{"formula": "HgZn3S4", "sg": "Cm", "xc": "DFT (PBEsol)", "calculated minimum direct band gap [eV]": 1.136}
{"formula": "Mo6As5P", "sg": "P-62m", "xc": "PET-OMat-S (machine-learned potential)", "isotropic aggregate V_S [km/s]": 3.661, "θ_D^el [K]": 480.0}
{"formula": "wurtzite ZnO", "sg": "P63mc", "case": "-1% biaxial strain in the (10-10) plane", "xc": "DFT (PBEsol)", "volume per atom [Å³ per atom]": 11.7, "lab value": "unstrained ZnO (P63mc): volume 11.90 Å³/atom (298 K, diffraction)"}
{"formula": "TaNbAsP", "sg": "Pc", "xc": "DFT (r2SCAN)", "volume per atom [Å³ per atom]": 16.7}